First-principles data

* beta-PtO₂ [Pnnm]: r2SCAN calculated band gap 0.78 eV [lab value: PtO2 (P-3m1): band gap = 1.3 eV (film, optical)]
* ordered Sc₀.₅Ga₀.₅N [Fd3̄m]: PBEsol energy relative to the R-3m order 6.323 meV/atom
* D023 ZrAl₃ [I4/mmm], ε_biax = +2% in the (001) plane: EAM (force field) energy relative to the unstrained cell 0.561 meV/atom, mean in-plane stress, positive in tension 0.134 GPa
* TiSiO4 [Cmmm], +0.8% biaxial strain in the (010) plane: rigid-ion Morse (force field) (remark: without LO-TO splitting) highest zone-center phonon frequency 941 cm⁻¹
* ordered In₀.₅Al₁.₅O₃ [R3]: LDA (remark: doubtful: it includes the strain energy of another functional's geometry) formation energy -3.00 eV per atom
* CdI2-type HfS₂, -3% biaxial strain in (0001), no Poisson relaxation: PBE+D3(BJ) lowest optical phonon at the zone centre (negative if imaginary) 159.8 cm⁻¹
* LaYS3 [P3m1], -0.5% uniaxial strain along [11-20]: PBEsol lattice constant a 4.496 Å, lattice constant c 6.887 Å, density 4.481 g/cm³, mean distance to the nearest neighbour 2.759 Å, shortest distance from Y to its first shell of neighbours 2.662 Å, longest distance from Y to its first shell of neighbours 2.675 Å
* HfVPtSe6 [P3m1], +2% biaxial strain in the (11-20) plane: PBE+D3(BJ) net magnetic moment 0.13 μB per atom
* In₂ScAlO₆ [Cm], ε = -3% along [100], all other strain components zero: LDA (remark: doubtful) hole mass (harmonic mean over directions) 2.862 m_e
* Pd₂GeIn [C222]: SCAN density of states within about 0.2 eV of the Fermi level 0.477 states/eV per atom, mean Fermi velocity 5.910 10⁵ m/s
* HfMoCN [P3m1]: PBEsol volume 11.2 Å³ per atom
* In2GaN3 [Cm], +2.4% uniaxial strain along [001]: PET-MAD-S 1.6+D3(BJ) (machine-learned potential) energy relative to the unstrained cell 4.281 meV/atom, uniaxial stress, positive in tension 4.170 GPa
* gamma-CuBr [F4̄3m], +2% axial strain in the [111] direction: HSE06 calculated smallest direct gap 1.638 eV [lab value: unstrained CuBr (F-43m): band gap = 3.0 eV]
* CoNiSn [P3m1]: rSCAN net magnetic moment 0.40 μB per atom
* HfSSe [P3m1], pressurized to 2 GPa: GW (G0W0 from PBE) calculated smallest direct gap 2.237 eV
* Hf3ZrCN3 [Pmm2], -3% biaxial strain in the (001) plane: PBEsol density of states within about 0.2 eV of the Fermi level 0.261 states/eV per atom, energy relative to the unstrained cell 40.53 meV/atom, mean in-plane stress, positive in tension -19.15 GPa